Relaxed structures from a DFT study of interstitial Cl in LaAlO3 (R-3c)

They can include metastable forms and reference structures, such as a clean host or a free molecule. Learned potentials proposed many of the starting structures, and made any amorphous part.

A periodic cell (Al16ClLa16O48, charge -1), relaxed in r2SCAN with forces of up to 0.25 eV/Å left:
81
Lattice="-5.3688 3.0997 8.7405 -5.3688 -3.0997 -8.7405 0 -6.1993 8.7405" pbc="T T T"
La -5.265 -3.124 -5.557
Al -7.891 -1.643 -4.218
O -5.993 -1.938 -3.845
O -5.286 -4.583 -3.273
Cl -3.763 -2.324 -2.955
O -7.555 -2.806 -2.673
Al -5.798 -3.074 -2.237
La -5.285 -6.127 -1.073
O -5.643 -1.606 -1.061
O -6.601 -4.15 -1
La -8.129 -1.477 -0.99
O -4.033 -3.871 -0.867
La -2.503 -1.481 -0.829
Al -8.011 -4.658 0.017
Al -5.333 -0.017 -0.017
O -6.617 -5.485 1.032
La -5.329 -3.129 1.022
O -5.15 -7.726 1.096
O -7.875 -3.071 1.107
O -2.45 -3.073 1.131
O -9.348 -0.815 1.055
O -3.958 -0.839 1.056
O -3.872 -5.39 1.227
O -6.643 -0.655 1.184
O -1.274 -0.679 1.202
Al -5.306 -6.186 2.197
Al -7.971 -1.524 2.209
Al -2.625 -1.54 2.261
O -6.805 -6.896 3.072
O -9.36 -2.351 3.237
O -3.988 -2.378 3.234
O -8.121 0.056 3.233
La -7.988 -4.71 3.274
O -5.431 -4.617 3.264
La -2.622 -4.632 3.264
O -1.31 -2.3 3.348
La -5.257 0.05 3.3
O -3.959 -6.878 3.362
O -6.681 -2.234 3.372
O -2.721 -0.01 3.357
Al -5.323 -3.09 4.341
Al -10.69 -3.065 4.399
O -6.624 0.696 5.272
O -2.375 -6.138 5.364
O -3.946 -3.961 5.388
O -9.3 -3.896 5.403
O -4.239 1.016 5.393
O -7.873 -6.208 5.49
La -5.326 -6.076 5.451
O -6.628 -3.825 5.523
La -7.934 -1.651 5.461
La -2.711 -1.743 5.475
O -5.216 -1.575 5.485
O -1.246 -3.779 5.6
Al -5.349 0.035 6.522
Al -8 -4.652 6.564
Al -2.61 -4.696 6.573
O -3.991 -5.619 7.514
O -6.724 -0.781 7.538
O -9.371 -5.459 7.588
O -8.091 -3.089 7.644
O -6.679 -5.321 7.73
O -2.854 -3.169 7.702
La -5.321 -3.082 7.669
O -5.456 1.569 7.694
O -1.326 -5.368 7.763
O -4.061 -0.723 7.756
Al -7.989 -1.524 8.746
Al -10.683 -6.142 8.754
O -6.572 -2.329 9.717
La -7.982 -4.614 9.802
O -5.132 -4.612 9.759
La -2.625 -4.583 9.904
O -3.929 -2.212 9.934
La -5.27 -0.02 9.876
Al -5.28 -3.074 10.898
O -6.648 -3.905 11.814
O -3.998 -3.786 12.036
O -5.444 -1.532 12.036
Al -7.842 -4.553 12.963
La -5.276 -3.082 14.164

A periodic cell (Al16ClLa16O48, charge +1), relaxed in r2SCAN with forces of up to 0.25 eV/Å left:
81
Lattice="-5.3688 3.0997 8.7405 -5.3688 -3.0997 -8.7405 0 -6.1993 8.7405" pbc="T T T"
La -5.275 -3.138 -5.566
O -6.454 -1.854 -3.882
O -5.184 -4.597 -3.287
Cl -3.929 -2.216 -3.036
O -6.79 -2.659 -2.753
Al -5.407 -3.356 -1.857
O -6.766 -4.191 -1.126
La -5.325 -6.271 -1.047
La -8.055 -1.53 -1.018
O -4.072 -4.037 -0.914
La -2.513 -1.501 -0.861
O -5.458 -1.764 -0.809
Al -8.021 -4.686 0.049
Al -5.318 -0.045 -0.005
O -5.244 -7.709 1.027
O -6.543 -5.343 1.046
O -7.923 -3.02 1.029
O -2.545 -3.036 1.071
O -9.29 -0.716 1.077
O -3.907 -0.707 1.096
La -5.318 -3.124 1.191
O -1.235 -0.713 1.204
O -3.837 -5.406 1.277
O -6.61 -0.64 1.253
Al -5.319 -6.191 2.188
Al -7.983 -1.518 2.204
Al -2.634 -1.522 2.249
O -6.872 -6.878 3.003
O -9.394 -2.358 3.184
O -4.021 -2.363 3.21
O -4.072 -7.032 3.332
La -8.015 -4.617 3.269
La -2.614 -4.599 3.272
O -6.712 -2.35 3.328
La -5.307 0.01 3.28
O -5.38 -4.66 3.36
O -1.334 -2.317 3.354
O -8.067 -0.025 3.375
O -2.737 -0.021 3.36
Al -10.691 -3.064 4.418
Al -5.311 -3.055 4.377
O -7.981 -6.088 5.337
O -2.474 -6.069 5.269
O -6.542 0.915 5.334
La -5.358 -5.972 5.439
O -9.287 -3.813 5.444
O -5.259 -1.47 5.394
O -3.949 -3.829 5.454
La -7.963 -1.635 5.469
La -2.683 -1.591 5.483
O -6.614 -3.782 5.569
O -1.251 -3.757 5.629
O -3.922 0.906 5.576
Al -5.325 0.042 6.531
Al -8.017 -4.657 6.553
Al -2.638 -4.677 6.553
O -4.017 -5.638 7.472
O -6.785 -0.768 7.486
O -9.391 -5.49 7.551
O -6.705 -5.526 7.632
O -1.336 -5.481 7.688
O -8.032 -3.174 7.731
La -5.317 -3.065 7.664
O -4.063 -0.824 7.709
O -2.807 -3.244 7.792
O -5.382 1.501 7.75
Al -10.667 -6.187 8.746
Al -7.99 -1.557 8.764
O -5.211 -4.559 9.664
O -6.524 -2.203 9.731
La -7.993 -4.639 9.772
La -2.66 -4.623 9.825
La -5.284 -0.013 9.858
O -3.889 -2.233 10.001
Al -5.319 -3.066 10.885
O -6.738 -3.884 11.735
O -4.142 -3.917 12.033
O -5.413 -1.567 12.106
Al -7.854 -4.529 12.943
Al -2.751 -4.551 12.997
La -5.302 -3.071 14.205

A periodic cell (Al16ClLa16O48, charge +3), relaxed in r2SCAN with forces of up to 0.17 eV/Å left:
81
Lattice="-5.3688 3.0997 8.7405 -5.3688 -3.0997 -8.7405 0 -6.1993 8.7405" pbc="T T T"
La -5.357 -3.097 -5.469
O -5.279 -4.602 -3.326
O -4.091 -2.168 -3.271
O -6.788 -2.347 -3.18
Al -5.416 -3.127 -2.262
La -2.241 -1.291 -1.454
O -3.924 -3.777 -1.151
La -5.381 -6.221 -1.096
O -6.619 -4.023 -1.061
La -8.099 -1.55 -1.094
O -5.429 -1.632 -0.986
Cl -4.031 -2.328 -0.002
O -5.311 -7.682 1.014
O -8.101 -3.058 1.042
O -2.626 -3.022 0.985
O -4.133 -5.261 1.086
O -4.132 -0.879 1.15
O -6.798 -0.661 1.1
O -1.435 -0.631 1.058
O -6.858 -5.499 1.208
O -9.491 -0.782 1.181
La -5.814 -3.362 1.454
Al -5.372 -6.253 2.203
Al -8.118 -1.505 2.204
Al -2.638 -1.53 2.259
O -3.951 -6.925 3.196
O -1.267 -2.307 3.183
O -6.63 -7.147 3.288
La -2.684 -4.659 3.289
O -3.967 -2.486 3.268
O -9.352 -2.438 3.29
O -6.719 -2.273 3.311
O -2.779 -0.052 3.323
O -8.15 -0.034 3.338
La -5.399 0.009 3.312
La -8.169 -4.693 3.361
O -5.488 -4.726 3.393
Al -5.361 -3.106 4.441
Al -0.012 -3.085 4.372
Al -2.673 1.528 4.369
O -2.566 -6.125 5.344
O -8 -6.148 5.388
La -8.027 -1.565 5.421
O -5.275 -1.518 5.401
O -6.704 0.721 5.426
O -4.074 0.888 5.448
La -5.365 -6.19 5.45
O -9.467 -3.914 5.527
O -4.102 -3.927 5.54
O -6.781 -3.742 5.503
O -1.428 -3.704 5.451
La -2.701 -1.559 5.462
Al -2.685 -4.6 6.537
Al -5.307 -0.047 6.534
Al -8.041 -4.645 6.574
O -1.198 -5.353 7.531
O -6.626 -5.42 7.566
La -5.354 -3.101 7.636
O -6.624 -0.894 7.638
O -3.935 -0.772 7.557
O -3.923 -5.595 7.652
O -9.288 -5.539 7.671
O -2.743 -3.169 7.724
O -8.141 -3.13 7.709
O -5.322 1.504 7.697
Al -5.417 -6.12 8.739
Al -8.006 -1.63 8.743
Al -2.734 -1.59 8.712
Al -10.69 -6.161 8.766
La -8.067 -4.659 9.842
O -5.283 -4.621 9.772
La -2.675 -4.638 9.828
O -4.135 -2.213 9.81
La -5.329 -0.002 9.839
O -6.797 -2.337 9.913
Al -5.381 -3.109 10.906
O -6.643 -4.01 11.978
O -3.954 -3.838 11.955
O -5.423 -1.607 12.091
Al -8.065 -4.646 13.039
La -5.259 -3.049 14.123

A periodic cell (Al16ClLa16O48, atomic moments summing to 0.9 μB), relaxed in r2SCAN with forces of up to 0.17 eV/Å left:
81
Lattice="-5.3688 3.0997 8.7405 -5.3688 -3.0997 -8.7405 0 -6.1993 8.7405" pbc="T T T"
La -5.268 -3.194 -5.559
O -6.2 -1.658 -4.211
O -5.225 -4.585 -3.326
Cl -3.938 -2.194 -3.03
O -6.992 -2.644 -2.734
Al -5.52 -3.304 -1.927
O -6.737 -4.283 -1.126
La -5.325 -6.251 -1.04
O -4.101 -4.002 -0.965
La -8.066 -1.524 -1.041
La -2.515 -1.502 -0.865
O -5.501 -1.741 -0.831
Al -5.324 -0.041 0.019
Al -8.01 -4.69 0.053
O -5.247 -7.699 1.023
O -6.504 -5.288 1.033
O -7.918 -3.016 1.012
O -2.558 -3.036 1.058
O -9.294 -0.716 1.091
O -3.918 -0.721 1.118
O -3.85 -5.385 1.246
La -5.312 -3.121 1.169
O -1.25 -0.721 1.191
O -6.613 -0.626 1.261
Al -5.321 -6.181 2.181
Al -7.97 -1.528 2.202
Al -2.631 -1.533 2.254
O -6.974 -6.749 2.876
O -9.38 -2.386 3.189
O -4.004 -2.374 3.226
O -3.992 -7.006 3.268
La -8.011 -4.639 3.281
La -2.626 -4.617 3.263
O -6.7 -2.367 3.317
O -1.326 -2.362 3.32
La -5.278 0.019 3.31
O -5.353 -4.67 3.373
O -8.056 -0.046 3.389
O -2.686 -0.037 3.39
Al -8.006 -7.718 4.357
Al -10.699 -3.086 4.416
Al -5.311 -3.064 4.38
O -2.477 -6.065 5.271
O -7.962 -6.123 5.388
O -5.284 -1.481 5.405
O -6.581 0.903 5.368
La -5.354 -5.973 5.501
O -9.298 -3.822 5.458
O -3.955 -3.829 5.478
La -7.967 -1.636 5.464
La -2.675 -1.572 5.498
O -4.02 0.908 5.549
O -6.626 -3.787 5.571
O -1.263 -3.753 5.625
Al -5.341 0.033 6.543
Al -8.018 -4.655 6.568
Al -2.63 -4.674 6.562
O -3.996 -5.655 7.509
O -6.781 -0.781 7.504
O -9.381 -5.493 7.568
O -6.69 -5.478 7.662
O -1.325 -5.489 7.678
O -8.048 -3.161 7.732
La -5.324 -3.063 7.677
O -4.06 -0.831 7.709
O -2.828 -3.26 7.811
O -5.386 1.491 7.77
Al -10.669 -6.182 8.756
Al -8.01 -1.544 8.751
O -5.199 -4.555 9.68
La -8.003 -4.634 9.806
La -2.663 -4.638 9.838
O -6.536 -2.215 9.752
La -5.285 -0.019 9.872
O -3.892 -2.221 10.005
Al -5.295 -3.08 10.908
O -6.693 -3.918 11.765
O -4.107 -3.938 12.073
O -5.41 -1.594 12.125
Al -7.857 -4.536 12.947
La -5.286 -3.095 14.203

A periodic cell (Al16ClLa16O48, charge +2, atomic moments summing to 0.9 μB), relaxed in r2SCAN with forces of up to 0.14 eV/Å left:
81
Lattice="-5.3688 3.0997 8.7405 -5.3688 -3.0997 -8.7405 0 -6.1993 8.7405" pbc="T T T"
La -5.371 -3.096 -5.479
Al -8.029 -1.57 -4.359
O -5.431 -4.554 -3.451
O -4.045 -2.213 -3.235
O -6.743 -2.239 -3.126
Al -5.389 -3.161 -2.249
La -2.245 -1.297 -1.442
O -3.978 -4.147 -1.34
La -5.376 -6.219 -1.09
O -6.653 -4.008 -1.075
La -8.069 -1.556 -1.084
O -5.417 -1.642 -0.966
Cl -4.03 -2.327 -0.001
O -5.344 -7.671 0.998
O -8.126 -3.045 1.02
O -2.643 -3.012 0.965
O -4.112 -5.29 1.101
O -6.762 -0.682 1.133
O -1.402 -0.644 1.075
O -6.846 -5.464 1.217
O -9.454 -0.733 1.182
O -4.079 -0.506 1.341
La -5.811 -3.359 1.444
Al -5.372 -6.254 2.207
Al -8.115 -1.512 2.207
Al -2.666 -1.493 2.247
O -1.312 -2.414 3.125
O -3.98 -6.986 3.203
O -4.011 -2.441 3.235
O -6.647 -7.115 3.287
La -8.163 -4.7 3.35
La -2.696 -4.64 3.268
O -9.386 -2.425 3.26
O -6.755 -2.341 3.305
La -5.394 0.012 3.325
O -5.439 -4.734 3.4
O -8.104 -0.054 3.365
O -2.624 -0.1 3.449
Al -5.367 -3.105 4.432
Al -0.026 -3.083 4.357
O -8.07 -6.117 5.347
O -2.615 -6.118 5.339
La -8.029 -1.565 5.417
O -5.319 -1.499 5.373
O -6.668 0.788 5.432
La -5.355 -6.214 5.469
O -4.075 -3.865 5.536
O -6.749 -3.779 5.518
O -1.407 -3.738 5.452
La -2.682 -1.557 5.478
O -4.038 0.871 5.478
O -9.442 -3.818 5.563
Al -2.684 -4.598 6.532
Al -5.309 -0.041 6.532
Al -8.029 -4.657 6.581
O -6.639 -5.541 7.531
O -1.208 -5.387 7.521
O -3.944 -5.561 7.639
O -9.308 -5.537 7.647
La -5.372 -3.091 7.628
O -6.664 -0.872 7.604
O -3.97 -0.821 7.555
O -2.712 -3.181 7.74
O -5.298 1.493 7.718
O -7.996 -3.236 7.803
Al -8.035 -1.632 8.706
Al -2.741 -1.591 8.714
Al -10.683 -6.162 8.765
Al -5.389 -6.12 8.774
O -5.429 -4.517 9.678
La -2.677 -4.632 9.83
O -4.116 -2.217 9.832
La -5.36 -0.001 9.818
La -8.057 -4.659 9.852
O -6.786 -2.214 9.95
Al -5.395 -3.095 10.899
O -3.982 -3.937 11.916
O -6.676 -3.975 11.961
O -5.353 -1.637 12.134
Al -8.058 -4.648 13.048
La -5.259 -3.055 14.127

A periodic cell (Al16ClLa16O48, atomic moments summing to 0.9 μB), relaxed in r2SCAN with forces of up to 0.16 eV/Å left:
81
Lattice="-5.3688 3.0997 8.7405 -5.3688 -3.0997 -8.7405 0 -6.1993 8.7405" pbc="T T T"
Al -5.366 -3.107 -8.689
La -5.416 -3.11 -5.467
O -6.935 -2.608 -3.513
O -4.681 -2.117 -3.484
O -5.279 -4.707 -3.171
O -2.915 -2.606 -2.878
Al -5.711 -3.032 -2.329
O -6.9 -3.871 -1.189
O -5.714 -1.488 -1.202
La -5.428 -6.295 -1.079
La -8.139 -1.556 -1.05
La -2.594 -1.392 -0.973
Cl -4.155 -3.713 -0.895
Al -5.412 -0.047 0.007
O -6.604 -5.464 0.973
O -4.054 -1.017 0.952
O -9.385 -0.844 1.051
O -5.262 -7.776 1.15
O -3.876 -5.44 1.228
O -2.434 -3.213 1.226
O -7.988 -3.143 1.193
O -6.71 -0.781 1.202
O -1.335 -0.761 1.177
La -5.54 -3.059 1.316
Al -5.34 -6.202 2.206
Al -2.71 -1.598 2.205
Al -8.106 -1.536 2.244
O -2.936 0.043 3.14
O -6.798 -6.987 3.216
O -4.091 -2.388 3.243
La -8.101 -4.697 3.343
La -2.678 -4.694 3.326
O -5.529 -4.629 3.268
O -9.459 -2.346 3.264
O -8.184 0.027 3.283
La -5.375 -0.009 3.274
O -4.021 -6.851 3.365
O -6.771 -2.292 3.402
O -1.415 -2.21 3.445
Al -5.376 -3.125 4.422
Al -0.033 -3.092 4.41
Al -8.014 1.537 4.402
Al -2.756 1.52 4.386
O -6.267 0.861 5.199
O -9.357 -3.966 5.396
O -4.002 -3.977 5.392
O -2.558 -6.236 5.526
La -5.415 -6.144 5.466
La -8.036 -1.707 5.452
O -5.265 -1.615 5.533
La -2.759 -1.593 5.474
O -7.935 -6.25 5.555
O -6.678 -3.869 5.575
O -1.311 -3.889 5.559
O -3.914 0.741 5.664
Al -8.062 -4.672 6.622
Al -2.702 -4.673 6.569
Al -5.358 -0.022 6.586
O -9.464 -5.453 7.621
O -4.08 -5.476 7.618
O -2.814 -3.114 7.647
O -6.735 -0.842 7.611
O -8.196 -3.081 7.654
La -5.346 -3.135 7.671
O -5.484 1.561 7.676
O -1.385 -5.357 7.781
O -6.773 -5.303 7.838
O -4.137 -0.777 7.85
Al -2.697 -1.569 8.768
Al -7.855 -1.667 8.881
O -6.526 -2.486 9.717
O -5.18 -4.752 9.936
La -8.069 -4.663 9.899
La -2.688 -4.655 9.878
La -5.348 -0.023 9.881
O -3.899 -2.385 9.992
Al -5.349 -3.139 10.971
O -6.793 -3.864 11.916
O -5.496 -1.514 11.993
O -4.114 -3.805 12.215
La -5.368 -3.124 14.229

A periodic cell (Al16ClLa16O48, charge +2, atomic moments summing to 0.9 μB), relaxed in r2SCAN with forces of up to 0.21 eV/Å left:
81
Lattice="-5.3688 3.0997 8.7405 -5.3688 -3.0997 -8.7405 0 -6.1993 8.7405" pbc="T T T"
La -5.259 -3.158 -5.578
Al -5.329 -6.161 -4.318
O -6.458 -1.857 -3.897
O -5.218 -4.609 -3.258
Cl -3.957 -2.21 -3.073
O -6.816 -2.666 -2.765
Al -5.401 -3.352 -1.852
La -5.282 -6.304 -1.077
O -6.684 -4.207 -0.99
La -8.062 -1.526 -1.003
O -4.025 -4.004 -0.945
La -2.51 -1.512 -0.879
O -5.466 -1.758 -0.83
Al -5.325 -0.05 -0.015
O -5.203 -7.711 1.029
O -6.629 -5.445 1.115
O -7.926 -3.043 1.053
O -2.542 -3.035 1.082
O -9.3 -0.741 1.079
O -3.929 -0.736 1.095
O -3.878 -5.375 1.238
La -5.305 -3.077 1.201
O -1.244 -0.703 1.194
O -6.627 -0.648 1.23
Al -5.233 -6.195 2.191
Al -7.983 -1.523 2.208
Al -2.632 -1.513 2.246
O -6.827 -6.831 2.957
O -9.39 -2.347 3.212
O -3.999 -2.345 3.238
O -4.041 -7.014 3.328
La -8.045 -4.58 3.29
O -5.361 -4.65 3.339
La -2.6 -4.594 3.278
O -6.698 -2.333 3.324
La -5.326 0.012 3.274
O -2.731 0.011 3.337
O -1.323 -2.292 3.35
O -8.063 -0.015 3.359
Al -5.314 -3.056 4.372
O -7.975 -6.095 5.323
O -2.476 -6.074 5.283
La -5.35 -5.964 5.445
O -5.258 -1.478 5.405
O -6.564 0.891 5.355
O -9.307 -3.822 5.462
O -3.963 -3.84 5.459
La -7.959 -1.626 5.477
La -2.692 -1.624 5.479
O -6.626 -3.783 5.553
O -1.266 -3.754 5.616
O -3.945 0.904 5.552
Al -8.012 -4.664 6.548
Al -5.32 0.042 6.534
Al -2.636 -4.672 6.553
O -4.003 -5.634 7.49
O -9.374 -5.508 7.549
O -6.743 -0.784 7.517
O -6.694 -5.517 7.62
O -1.323 -5.459 7.686
O -8.031 -3.176 7.727
La -5.336 -3.066 7.666
O -4.021 -0.798 7.681
O -5.386 1.505 7.746
O -2.819 -3.224 7.779
Al -10.666 -6.187 8.746
Al -7.988 -1.552 8.764
Al -2.71 -1.58 8.782
O -5.218 -4.571 9.665
La -2.697 -4.666 9.792
La -7.971 -4.645 9.777
O -6.56 -2.224 9.755
La -5.298 -0.013 9.864
O -3.928 -2.222 9.979
Al -5.32 -3.066 10.885
O -6.713 -3.89 11.759
O -4.119 -3.897 12.014
O -5.41 -1.557 12.103
Al -7.846 -4.53 12.949
Al -2.794 -4.56 13.02
La -5.32 -3.072 14.201

A periodic cell (Al40ClLa40O120, charge -1), relaxed in r2SCAN:
201
Lattice="-2.6844 -4.6495 13.1107 8.0532 7.7492 8.7405 -13.4219 1.5498 4.3702" pbc="T T T"
O -1.335 2.177 3.221
O -2.9 -0.014 3.271
La 0.029 -0.042 3.278
O 1.351 2.321 3.263
Al -8.054 1.536 4.374
Al -2.729 1.515 4.359
Al -13.387 1.563 4.386
O -1.383 0.601 5.397
O -6.73 0.671 5.409
La -0.108 2.878 5.43
O 2.671 3.151 5.45
O 1.329 0.818 5.523
O -9.406 0.883 5.535
O -4.059 0.866 5.52
O -7.897 3.087 5.466
La -5.371 3.08 5.451
O -2.576 3.061 5.459
Al -5.375 -0.005 6.545
Al -2.728 4.633 6.547
Al 2.164 4.664 6.475
Al 0.003 -0.055 6.577
O -6.704 -0.871 7.57
O -1.327 -0.937 7.577
La -8.062 1.535 7.631
O -4.039 3.745 7.595
O -9.379 3.793 7.623
O 2.344 6.141 7.64
O -9.383 -0.704 7.686
O -4.023 -0.695 7.702
O -10.842 1.519 7.697
O -5.535 1.528 7.659
La -2.713 1.542 7.664
O -0.223 1.49 7.667
O -6.707 3.947 7.697
O -1.415 3.923 7.744
O 1.444 3.579 7.785
O 4.049 3.895 7.835
La 5.518 6.218 7.899
Al -2.678 -1.559 8.747
Al -8.048 -1.532 8.724
Al -5.365 3.08 8.732
Al -10.757 3.111 8.751
Al -0.033 3.065 8.755
La 2.683 4.599 9.748
O 4.015 6.828 9.745
O -1.347 -2.425 9.785
O -13.214 -0.03 9.85
La -10.724 -0.011 9.836
O -7.929 0.029 9.788
La -5.369 -0.019 9.835
O -2.501 0.016 9.793
La 0.006 -0.016 9.832
O 1.281 2.142 9.846
O -4.044 2.217 9.79
O -9.401 2.305 9.827
O -5.23 4.643 9.816
La -2.698 4.632 9.827
O 0.14 4.647 9.837
O -1.366 6.922 9.82
O -4.007 -2.175 9.945
O -6.715 2.407 9.891
O -1.371 2.433 9.914
La -8.004 4.514 9.85
O 1.326 7.098 9.921
O 6.713 7.094 9.939
O -3.976 7.072 9.955
Al -8.044 1.52 10.936
Al -2.679 1.53 10.93
Al -5.351 6.201 10.906
Al -0.006 6.192 10.938
Al 5.364 6.183 10.979
O -4.008 0.612 11.935
O -6.712 5.342 11.913
O -1.372 5.334 11.909
O 4.022 5.306 11.934
La -8.04 -1.562 12.036
O -0.173 -1.578 12.029
O -10.915 -1.546 11.998
La -2.683 -1.549 12.026
O -9.364 0.634 11.952
O 1.388 0.603 11.969
O -6.678 0.814 12.032
O -1.315 0.848 12.046
La -10.707 3.128 12.033
O -8.153 3.054 12.046
La -5.355 3.086 12.023
O -2.854 3.063 12.042
La -0.002 3.097 11.995
O 2.509 3.072 12.024
La -2.676 7.727 12.016
O -0.168 7.732 12.046
La 2.657 7.722 12.004
O -4.014 -3.845 12.06
O -5.514 -1.62 12.087
O -12.06 0.871 12.096
O -4.038 5.473 12.075
O 1.326 5.513 12.091
O -5.476 7.719 12.085
Al -10.732 -0.009 13.108
Al -5.362 -0.016 13.116
Al 0 -0.015 13.083
Al -8.03 4.633 13.126
Al -2.67 4.649 13.089
Al 2.688 4.643 13.086
O -9.409 -0.922 14.127
O 0.181 1.556 14.149
La 2.692 1.555 14.145
O -6.685 3.781 14.134
O 4.06 3.799 14.096
O -1.265 3.868 14.052
La -10.74 -3.092 14.214
O -7.847 -3.119 14.177
La -5.365 -3.077 14.227
O -2.548 -3.07 14.154
O -4.049 -0.85 14.205
O -6.739 -0.666 14.249
O -1.368 -0.665 14.247
O -10.535 1.525 14.202
La -8.04 1.535 14.211
O -5.214 1.566 14.15
La -2.682 1.569 14.237
O -7.809 6.195 14.249
La -5.3 6.163 14.227
O -2.542 6.223 14.169
La -0.002 6.179 14.198
O 2.85 6.202 14.182
La 5.363 6.182 14.218
O -4.029 8.471 14.195
O -12.083 -0.678 14.271
O -9.373 3.934 14.31
O -4.003 3.98 14.272
O 1.376 3.977 14.269
Al -13.418 -1.554 15.301
Al -8.048 -1.564 15.288
Al -2.679 -1.558 15.303
Al -10.734 3.067 15.302
Al -5.361 3.086 15.29
Al 0.016 3.11 15.257
Al -2.672 7.738 15.306
O -1.471 2.383 16.106
O -9.38 -2.458 16.317
O -14.739 -2.444 16.335
La 0.03 -0.029 16.255
O -6.698 2.18 16.313
O -4.029 6.874 16.317
O -12.061 -2.238 16.445
O -6.701 -2.232 16.426
La -10.741 -0.015 16.394
O -8.245 -0.018 16.368
La -5.345 0.032 16.42
O -9.375 2.416 16.448
O -4.026 2.419 16.403
O 1.383 2.408 16.403
La -8.063 4.637 16.381
La -2.671 4.564 16.384
O 5.188 4.636 16.406
O -5.551 4.65 16.384
O -0.113 4.656 16.389
La 2.685 4.675 16.355
O -2.78 -0.043 16.46
O -6.706 7.096 16.5
Al 2.864 1.648 17.309
Al -8.07 1.528 17.475
Al -5.355 6.19 17.492
Al -2.593 1.434 17.615
O -0.692 1.147 17.987
O 2.926 3.189 18.428
O -12.11 0.633 18.509
O -4.387 0.979 18.46
O -7.855 3.104 18.529
La -5.358 3.095 18.532
La -0.005 3.223 18.549
O -4.006 5.301 18.484
O 1.375 5.414 18.531
La -13.417 -1.568 18.576
O -6.87 0.596 18.567
O -9.457 0.882 18.596
O -2.536 3.053 18.6
O -1.329 5.502 18.631
O -6.693 5.54 18.662
Cl 1.568 0.78 18.843
O -2.278 0.268 19.166
Al -8.023 4.656 19.634
Al -10.731 0.001 19.661
Al -2.691 4.641 19.666
Al 2.709 4.631 19.654
O -9.349 3.789 20.546
O 1.356 3.69 20.639
La -8.045 1.524 20.722
O -10.834 1.565 20.732
O -4.05 3.805 20.708
O -5.548 1.535 20.795
O -6.722 3.964 20.841
O -1.342 4.007 20.839
La -5.365 6.181 20.769
La -2.83 1.612 20.869
Al -0.021 3.063 21.818
Al -5.395 3.111 21.87
O -9.229 2.338 22.773
O -5.213 4.667 22.942
La -8.021 4.648 22.952
